KHgSb (space group P63/mmc) by HSE06 => computed Eg (with SOC) 0.24 eV; vs expt.: band gap = 0.2 eV (roughly, an indirect gap, at 10 K, by angle-resolved photoemission, on a single crystal)
U₃Cs₂Se₈ (space group C2/m, #12) by r²SCAN+rVV10 => total spin mag. moment incl. SO coupling 1.87 μB per formula unit
Y2PdAu3Al4 (space group P-4m2) by r2SCAN => real permittivity ε′ at 633 nm -6.6, imaginary part of the dielectric constant at a wavelength of 633 nm 12
CaLa2Sc (space group P4/mmm) by r2SCAN => La quadrupolar coupling magnitude 7.40 MHz, highest La NQR frequency 1.59 MHz, principal EFG component Vzz at the Sc site 1.65 ×10²¹ V/m², η of the EFG at Sc 0.00, Sc quadrupolar coupling magnitude 8.76 MHz, highest Sc NQR frequency 1.88 MHz